Computed values

1. lanthanum rhodate [Pnma]: DFT-PBE energy of formation -2.11 eV per atom
2. La4Cu6MnS10 [P-1]: r2SCAN0 calculated band gap 3.44 eV
3. orthorhombic beryllium silicon nitride: MS2 energy of formation -1.29 eV per atom
4. NaVSi₂O₆ pyroxene: revTPSS net moment 0.20 μB per atom
5. xenotime ytterbium phosphate: vdW-DF2 energy of formation -2.87 eV per atom [measured: formation enthalpy -1937 kJ/mol, or -3.346 eV/atom (powder, 298 K, oxide-melt drop solution calorimetry)]
6. brucite magnesium hydroxide [P3̄m1]: vdW-DF3-opt2 volume 8.0 Å³ per atom [measured: volume 8.20 Å³/atom (diffraction)]
7. LaAu₂Ge₂ (lanthanum gold germanide) [I4/mmm]: r2SCAN+rVV10 volume 20.6 Å³ per atom
8. hcp Cd [P63/mmc]: MS2, Reuss's bound, as under hydrostatic pressure bulk modulus 52 GPa [measured: bulk modulus 46.7 GPa (300 K)]